First-principles data

At the DFT (LDA) level, tetragonal ordered Cs1.5Rb0.5S [P-4m2, No. 115] (at 1 GPa) shows a theoretical smallest direct gap of 1.783 eV.

At the MACE-MPA-0 (machine-learned potential) level, tetragonal LaAgOSe [P4/nmm, No. 129] (-1% uniaxial strain along [001]) shows a volume of 20.0 Å³ per atom.

According to PET-OMat-S (machine-learned potential), Sr2MnZnO2Te2 [Cm] has a volume of 24.7 Å³ per atom.

At the DFT-PBEsol level, monoclinic MgZn3Hg2S5Se [Cm, No. 8] shows a hole mass (harmonic mean over directions) of 0.258 m_e, a shear modulus (Hill average) of 22.15 GPa, a Young's modulus (Hill average) of 59.67 GPa, a highest zone-centre vibration of the computed cell of 350.8 cm⁻¹, an energy of mixing from MgZn5S5Se and MgHg5S5Se in the Cm structure of 11.26 meV/atom and a Poisson's ratio (Hill average) of 0.347.

At the DFT (LDA) level, tetragonal Cs2MoOF5 [I4mm, No. 107] (-3.6% biaxial strain in the (001) plane) shows a volume of 17.7 Å³ per atom.

According to MACE-MPA-0 (machine-learned potential), tetragonal K2CaTa2O7 [I4/mmm, No. 139] (remark: without LO-TO splitting) has a highest zone-center phonon of 789 cm⁻¹.

At the HISS level, tetragonal NbMoN [P4/nmm, No. 129] shows a lowest optical phonon at the zone centre (negative if imaginary) of 150.7 cm⁻¹.

At the DFT-r2SCAN level, tetragonal ordered Ga2Sb0.5As0.5Bi [I-4, No. 82] shows a lattice constant a of 6.129 Å, a lattice constant c of 12.20 Å, a density of 6.473 g/cm³ and a mean distance to the nearest neighbour of 2.572 Å.

According to DFT-r2SCAN, rhombohedral NaMoCl6 [R-3, No. 148] (+3% uniaxial strain along [0001]) (remark: without LO-TO splitting) has a highest zone-center phonon of 360 cm⁻¹.

At the MS2 level, hexagonal KInO2 [P6_3/mmc, No. 194] shows a theoretical smallest direct gap of 2.567 eV.

At the DFT-HSE06 level, cubic BaZrO3 (+1% uniaxial strain along [001]) shows a theoretical smallest direct gap of 4.889 eV. Measurements on unstrained BaZrO3 (cubic perovskite, Pm-3m) find a smallest direct gap of 4.89 eV (UV-visible transmittance).

According to PET-OMAD-S (machine-learned potential), BaIn2Te4 [P4/nbm] (remark: without LO-TO splitting) has a highest zone-center phonon of 189 cm⁻¹.

At the DFT-r2SCAN level, cubic ordered Cs0.5Rb0.5VN2 [F-43m, No. 216] (remark: doubtful: two programs disagree under PBEsol) shows a mean electronic relative permittivity of 12.70 and a long-wavelength refractive index (mean over directions) of 3.563.

According to HSE12s, tetragonal SrCa2Al [P4/mmm, No. 123] has an elastic constant C13 of 15.18 GPa, an elastic constant C33 of 31.03 GPa, an elastic constant C44 of 17.23 GPa, a Poisson's ratio (Hill average) of 0.217, a longitudinal speed of sound in a polycrystal of 4.284 km/s and a transverse speed of sound in a polycrystal of 2.575 km/s.

According to DFT-r2SCAN, HfPtAl [P63/mmc] (remark: without LO-TO splitting) has a highest zone-center phonon of 349 cm⁻¹.

At the DFT-PBEsol level, rhombohedral LuSc3O6 [R3, No. 146] (on the lattice of LaSc3O6) shows a static dielectric constant of 23.4.